DFT results

- LuFe4Ge2 (Pnnm): DFT-r2SCAN computed band gap 0.00 eV
- hexagonal Ca2 I1 N1 (P6₃/mmc, hexagonal): DD-r²SCANH with spin-orbit coupling computed band gap 3.84 eV
- Sc6Sn2O (Fm-3m): DFT-r2SCAN computed band gap 0.00 eV
- trigonal Ge3 Se1 Te2 (P3̄m1, trigonal): DFT-HSE06 computed band gap 0.42 eV
- Ca2Ga2Se2S3 (P-3m1): DFT-r2SCAN computed band gap 0.41 eV
- MoSi2-type OsAl₂: an optimally tuned hybrid with spin-orbit coupling computed band gap 0.81 eV
- orthorhombic lead aluminate (Ama2, orthorhombic): QSGW computed band gap 7.54 eV
- Heusler Co₂FeSi: DFT-r2SCAN computed band gap 0.00 eV
- orthorhombic Bi2 Ca1 (Cmcm, orthorhombic): r²SCAN+rVV10 computed band gap 0.00 eV; vs experimental value: band gap = 0 eV (a metal, no gap)
- orthorhombic Hg1 La2 O4 (Pnma, orthorhombic): DD-RSH-CAM with spin-orbit coupling computed band gap 5.05 eV
- cubic Sn1 Ta1 (P2₁3, cubic): DFT-r2SCAN computed band gap 0.00 eV
- Ba3Ta2O8 (R-3m): G0W0 with spin-orbit coupling computed band gap 6.72 eV
- anti-Ruddlesden–Popper Ca₄As₂O: DFT-HSE06 computed band gap 1.93 eV
- tetragonal Au1 N1 Np1 (P4/nmm, tetragonal): DFT-r2SCAN computed band gap 0.00 eV
- Sr6CaH12 (R-3): DFT-r2SCAN computed band gap 0.00 eV
- orthorhombic copper germanium telluride (Imm2, orthorhombic): r²SCAN+rVV10 computed band gap 0.00 eV
- Ra3Lu4O9 (R-3m): DD-RSH-CAM with spin-orbit coupling computed band gap 5.57 eV
- glaserite-type tripotassium sodium diselenate: DFT-HSE06 computed band gap 6.02 eV
- tetragonal Ti8 W7 (P4₂/mnm, tetragonal): DFT-r2SCAN computed band gap 0.00 eV
- Zr2IrZn (Fm-3m): DFT-r2SCAN computed band gap 0.00 eV
- Ba4P2O (Cmce): r²SCAN+rVV10 computed band gap 1.21 eV
- tetragonal Al1 Cr4 (I4/m, tetragonal), nonmagnetic calculation: DFT-r2SCAN computed band gap 0.00 eV
- trigonal lithium hexafluorohafnate (P3̄1m, trigonal): DFT-HSE06 computed band gap 9.90 eV
- tetragonal Co4 Si7 Ta4 (I4/mmm, tetragonal): DFT-r2SCAN computed band gap 0.00 eV